Computed values

crystal, symmetry, system, theory, remark, atomic volume [A^3/atom], measured
orthorhombic TaVO5, Pmn21, -, PBEsol+U, -, 12.9, TaVO5 (Pnma): volume 16.19 Å³/atom (diffraction)
trigonal TaSiCSn, P3m1, at 15 GPa, PBEsol, -, 15.0, -
Nb, Im-3m, -, GFN1-xTB (tight binding), -, 19.1, volume 18.07 Å³/atom (diffraction)
orthorhombic Cu4CoNiSn2, Amm2, -1.2% uniaxial strain along [001], SevenNet-l3i5 (machine-learned potential), -, 13.7, -
orthorhombic In2B4N3P3, Amm2, -, PBE+D3(BJ), -, 15.1, -
trigonal Se, P3221, -2.25% uniaxial strain along [11-20], r²SCAN+D3(BJ), -, 26.7, unstrained Se (P3221): volume 27.10 Å³/atom (diffraction)
orthorhombic RhIrO4, Cmmm, at 4 GPa, PBEsol, -, 10.2, -
tetragonal PbCuH4, P4/mmm, -, PBE, -, 10.1, -
trigonal Sn2GeTe3, P-3m1, -1.2% uniaxial strain along [1-100], PBEsol, -, 29.2, -
inverse Heusler Mn2NiSi, F-43m, -, PBE, not the ground state, 11.3, -
Sn6S5Se, P-3m1, -, PBE, -, 25.3, -
bcc vanadium, -, at 2.5 GPa, EAM (force field), -, 13.7, V (Im-3m) at ambient pressure: volume 13.86 Å³/atom (diffraction)
trigonal In6PAs4Sb, P3m1, +2.4% uniaxial strain along [0001], GFN1-xTB (tight binding), -, 29.0, -
YAlO3, I4/mcm, -, PBE, -, 10.3, YAlO3 (P63/mmc): volume 12.34 Å³/atom (diffraction)
Lu2Sc2Si3, P-6m2, at 6 GPa, PET-OMat-S (machine-learned potential), -, 23.4, -
LiCuMn2O4, P-1, -3.6% biaxial strain in the (001) plane, PET-OMat-S (machine-learned potential), "doubtful: the cells may differ in a second way, such as a distortion that only some of them made, so their differences needn't come from the stated change", 11.2, -